| formula | symmetry | system | functional | remark | computed smallest direct gap [eV] | observed |
|---|---|---|---|---|---|---|
| alpha-Si3N4 | P31c | -2.4% biaxial strain in the (0001) plane | HSE06@PBE | - | 6.650 | unstrained Si3N4 (P31c): optical gap 5.6 eV (powder, diffuse reflectance edge) |
| BiHf<sub>2</sub>KO<sub>6</sub> | Amm2, no. 38 | - | PBE | - | 3.988 | - |
| LaLiO<sub>6</sub>Ti<sub>2</sub> | I-42m, no. 121 | P = 4.5 GPa | HSE06 | - | 3.611 | - |
| magnesium zirconium trioxide | P4mm, no. 99 | - | optB88-vdW | - | 2.860 | - |
| ordered Ga<sub>1.5</sub>Al<sub>0.5</sub>Se<sub>3</sub> | Cm, no. 8 | - | HSE06@PBE | - | 1.270 | - |
| ordered InTe<sub>0.25</sub>Se<sub>0.5</sub>S<sub>0.25</sub> | P3m1, no. 156 | -2.4% uniaxial deformation along [1-100] | PBEsol+D3 | doubtful: the gap is so narrow that the bands may be crossed or inverted | 0.067 | - |
| InAl2Sb3 | I-4m2 | - | HSE06 | - | 1.490 | - |
| NbO<sub>5</sub>Ta | P2<sub>1</sub>/m, no. 11 | - | HSE06@PBE | - | 4.780 | - |
| germanium(II) sulfide | R3m, no. 160 | - | PBEsol | - | 0.423 | GeS (Pnma): smallest direct gap 1.59 eV (single crystal, 295 K, photoreflectance) |
| YAlInN3 | P3m1 | - | HSE06 | - | 3.126 | - |
| cubic diamond (carbon) | - | strained +1.8% in shear between [110] and [001] | PBEsol0 | - | 7.405 | unstrained C (Fd-3m): smallest direct gap 7.3 eV (ultraviolet reflectance with Kramers-Kronig analysis) |
| F<sub>6</sub>KNaTi | F-43m, no. 216 | - | rSCAN | - | 5.278 | - |
| Cd2TiGeO6 | R3 | +1% biaxial strain in the (0001) plane | PBE+U | - | 2.235 | - |
| InAlO3 | P63/mmc | +2% biaxial strain in the (10-10) plane | GW (G0W0 from PBE) | - | 3.909 | - |
| YLuGa2O6 | I-42m | at 5 GPa | PBE | - | 3.692 | - |
| BiSbTe<sub>3</sub> | - | sheet, +3% equibiaxial in-plane strain | WC | - | 0.942 | - |
| elemental sulfur | P3<sub>2</sub>21, no. 154 | ε<sub>biax</sub> = +1.5% in the (0001) plane | GW (G0W0 from PBE) | - | 3.601 | - |
| lead scandium tantalum oxide | Pmm2, no. 25 | fixed Ba<sub>2</sub>ScTaO<sub>6</sub> cell | PBEsol | - | 2.670 | - |
| Sb4Se3S3 | Pmn21 | -2.4% biaxial strain in the (010) plane | LDA | - | 0.757 | Sb4Se3S3 (alloy, Pnma): band gap 1.33 eV (nanostructure, optical absorption) |
| Cl<sub>4</sub>CsLa | R-3m, no. 166 | - | PW91 | - | 4.200 | - |
| Br<sub>2</sub>CsISn perovskite | P4/mmm, no. 123 | -2% uniaxial deformation along [110] | PBEsol | doubtful: the gap is so narrow that the bands may be crossed or inverted | 0.021 | unstrained Br2CsISn (alloy, Pm-3m): band gap 1.62 eV (diffuse reflectance) |
| SnSiO4 | Cmmm | -1% biaxial strain in the (001) plane | PBE | - | 2.314 | - |
| Cl<sub>4</sub>Cs<sub>6</sub>O | R-3c, no. 167 | +1% uniaxial deformation along [0001] | PBEsol | - | 2.266 | - |
| double perovskite Cs2AgInF6 | Fm-3m | -3% uniaxial strain along [001] | PBEsol | - | 1.755 | - |